First-principles data

formula & functional & result & experiment \\
\hline
half-Heusler HfNiSi & DFT (PBEsol) & lowest zone-center optical phonon frequency (negative if imaginary) 245.5 cm^-1 & - \\
face-centered cubic Au & PET-OMat-S (machine-learned potential) & G_VRH 2.76 GPa; aggregate Young's modulus Y (VRH) 8.23 GPa; elastic stiffness c11 132.7 GPa; elastic stiffness c12 130.8 GPa; elastic stiffness c44 5.35 GPa & shear modulus 27 GPa (polycrystal, pure, annealed), Young's modulus 81 GPa (fcc, 293 K), C11 186 GPa (fcc), C12 169.7 GPa (single crystal, 0 K), C44 42 GPa (fcc) \\